Simulation summary

| formula | symmetry | method | bulk modulus [GPa] | experimental value |
|---|---|---|---|---|
| tetragonal InTi$_2$YC | P4/mmm, #123 | DFT-HSE06 | 127 | - |
| SiGe5Sb8 | Cc | PET-MAD-S 1.6 (machine-learned potential) | 31 | - |
| trigonal BiInCl$_6$ | P312, #149 | rVV10 | 13 | - |
| trigonal ordered W$_{0.5}$Mo$_{0.5}$N | P3m1, #156 | DFT-PBEsol | 301 | - |
| rhombohedral YLaSbTe | R3m, #160 | DFT-PBEsol | 63 | - |
| tetragonal Sn$_3$Si$_{11}$ | I-4m2, #119 | DFT-PBEsol | 78 | - |
| CdRhNiHg | F-43m | DFT-HSE06 | 142 | - |
| tetragonal HfGeO$_4$ | I4$_1$/amd, #141 | DFT-r2SCAN | 226 | HfGeO4 (I41/a): bulk modulus = 242 GPa (high-pressure angle-dispersive powder X-ray diffraction) |
| cubic RuFe$_3$Sc$_4$ | Im-3m, #229 | DFT-PBEsol | 116 | - |
| K2HfTeO6 | Fm-3m | SevenNet-l3i5 (machine-learned potential) | 154 | - |
| TaAlW6 | P4/mmm | DFT-PBEsol | 273 | - |
| cubic Cu$_3$HfS$_4$ | P-43m, #215 | MACE-MPA-0 (machine-learned potential) | 31 | - |